We ran SevenNet-0 (machine-learned potential) on MgCu$_4$P$_2$ (space group P4$_2$/mnm) and found that its lowest Γ-point phonon frequency excluding acoustic modes (imaginary reported as negative) is 71.37 cm^-1. We ran r2SCAN on FrBe$_2$BO$_3$F$_2$ (space group R32) and found that its lowest Γ-point phonon frequency excluding acoustic modes (imaginary reported as negative) is 62.86 cm^-1, its average high-frequency dielectric constant is 2.309, its long-wavelength refractive index n$_∞$ averaged over polarisation directions is 1.520 and its Δn (n$_e$ − n$_o$) is -0.056. When unstrained ZnP2 (P41212) is measured, the refractive index is 3.115 (single crystal, at 632.8 nm, along c, 293 K). We ran r2SCAN on alpha-ZnP$_2$ (-0.75% strain applied along the [001] axis) and found that its lowest Γ-point phonon frequency excluding acoustic modes (imaginary reported as negative) is 60.20 cm^-1, its average high-frequency dielectric constant is 9.021 and its long-wavelength refractive index n$_∞$ averaged over polarisation directions is 3.003. We ran B3LYP on Cs$_2$NaAlF$_6$ (space group Fm$\bar{3}$m) and found that its lowest Γ-point phonon frequency excluding acoustic modes (imaginary reported as negative) is 81.89 cm^-1.